Simulation summary

Within LAK, Mg3ZnO4 [P4/mmm] is found to have a calculated E_g^dir of 4.534 eV. ordered PbSe₀.₈Te₀.₂ [I4/mmm] was studied in HSE06, where its calculated E_g^dir equals 0.667 eV and its hole effective mass m_h* harmonically averaged over directions equals 0.153 m_0. Within LDA, hexagonal gallium(II) sulfide is found to have a calculated E_g^dir of 1.480 eV. Experiment gives it a smallest direct gap of 2.92 eV (modulated reflectance at room temperature). Within HSE06, CsRbLiInH₆ [P3m1] ((0001) biaxial strain, ε = +0.8%) is found to have a calculated E_g^dir of 2.695 eV. Within PBEsol0, HgB₂C₈N₈ [P3̄m1] is found to have a calculated E_g^dir of 7.187 eV. Within PBEsol+D3(BJ), Au₂AsPO₈ [C2] (uniaxial [010] strain of +2.4%) is found to have a calculated E_g^dir of 1.783 eV. BaHfSb2O8 [C2/m] was studied in HSE06, where its calculated E_g^dir equals 4.410 eV. Within r2SCAN+rVV10, 15R-SiC [R3m] (-0.8% uniaxial strain along [11-20]) is found to have a calculated E_g^dir of 3.627 eV. Experiment gives unstrained SiC (3C, F-43m) a smallest direct gap of 6.0 eV (298 K). Within r²SCAN, K₂LiNbO₄ [I4̄] is found to have a calculated E_g^dir of 5.102 eV. Cu₂SiS₃ [Cmc2₁] ((010) biaxial strain, ε_∥ = +2.25%, ε_⊥ = 0) was studied in r2SCAN+D3(BJ), where its calculated E_g^dir equals 1.611 eV. When unstrained Cu2SiS3 (Cc) is measured, the band gap is 2.56 eV (powder). HfAuGa [F4̄3m] was studied in r2SCAN-L, where its calculated E_g^dir equals 1.003 eV. BaCaBiTaO₆ [Cm] was studied in HSE06, where its calculated E_g^dir equals 4.055 eV. Within LDA, NaLaRuH₆ [F4̄3m] is found to have a calculated E_g^dir of 2.316 eV. InSbSeTe₂ [C2/m] (uniaxial [010] strain of +3%, laterally clamped) was studied in HSE06+D3(BJ), where its calculated E_g^dir equals 0.355 eV, its energy difference ΔE with respect to the unstrained lattice equals 6.317 meV/atom and its tension-positive uniaxial stress equals 2.340 GPa. NaTlSeTe [I2₁2₁2₁] (cell parameters taken from NaInSeTe) was studied in HSE06, where its calculated E_g^dir equals 1.466 eV. ordered Mg₀.₂₅Zn₀.₇₅S [C2/m] was studied in TM, where its calculated E_g^dir equals 0.813 eV. When Mg0.25Zn0.75S (alloy, P63mc) is measured, the band gap is 3.95 eV (film, 300 K, optical transmission).